Calculated properties

[DFT-r2SCAN] NaSbF4 (space group P21/c): electronic contribution to the dielectric constant from r2SCAN = 2.46
[r2SCAN+rVV10] Sr3SnSe4 (space group I4132): volume per atom = 29.7 Å^3/atom
[HSE06+D3] β-PbO (space group Pbcm): calculated energy gap = 2.94 eV; vs lab value: band gap = 2.7 eV (β-PbO massicot, orthorhombic)
[DFT-r2SCAN] Mg2Ni6B (space group Fm-3m), (111) surface: work function φ = 4.70 eV
[DFT-r2SCAN] AlLiGe (space group P4/nmm): volume per atom = 18.2 Å^3/atom; vs lab value: AlLiGe (F-43m): volume = 17.81 Å³/atom (293 K, diffraction)
[r2SCAN+rVV10] TlCl3 (space group R-3c), (10-10) surface: surface energy γ = 0.24 J m⁻²
[VASP (PBEsol)] AlSb:Zn (N_Zn = 10^19.95 cm⁻³, T_growth = 550 °C, anion share = 0.8): log10 of the free hole concentration p in cm⁻³ = 19.95, acceptor ionisation energy = 0.0303 eV, dopant supersaturation = -0.136 eV
[DFT-r2SCAN] Hf2CuAl5 (space group P4/mmm): volumetric mass density = 7.11 g/cc, energy relative to competing phases = 28 meV atom⁻¹, cohesive energy of the solid = 4.77 eV/atom, N(EF) = 0.28 per eV per atom
[DFT-HSE06] La3SbS3 (space group Cc): calculated energy gap = 1.26 eV
[r2SCAN+rVV10] Pb3Pt2 (space group P-3m1): volumetric mass density = 14.00 g/cc, energy relative to competing phases = 114 meV atom⁻¹, cohesive energy of the solid = 4.44 eV/atom, N(EF) = 0.47 per eV per atom
[r2SCAN+rVV10] 3R-Ta2CS2 (space group R-3m): volumetric mass density = 9.19 g/cc, cohesive energy of the solid = 7.15 eV/atom, N(EF) = 0.13 per eV per atom
[our DFT code (PBEsol)] (0001)-oriented ruthenium surface with 2 C and 2 O as extra atoms (structure no. 444731): energy relative to the initial configuration = -0.55 eV
[DFT-r2SCAN] AlGaCu (space group R-3m), (0001) surface: surface energy γ = 0.99 J m⁻²
[DFT-r2SCAN] Cs2Ag2SnS4 (space group P2/c): magnetic moment = 0.00 Bohr magnetons per atom
[DFT-r2SCAN] AgPtBa2 (space group P21/m), (101) surface: work function φ = 1.92 eV
[DFT-r2SCAN] IrPS (space group Pca21): shear modulus = 137 GPa, tensile modulus = 335 GPa